Simulation summary

Crystal; Space group; Functional; Result; measured
Ta4CP2N; P-3m1; HSE06; DOS within ~0.2 eV of EF 0.359 states/eV per atom; -
WMoRu5Ir; Amm2; AM05; theoretical VBM–CBM gap 0.00 eV; -
KN3 (potassium azide); R-3m; HSEsol; V/N 20.0 Å^3/atom; KN3 (I4/mcm): volume = 16.62 Å³/atom (diffraction)
Rb2YScS4; P-3m1; r2SCAN; static relative permittivity 12.5; -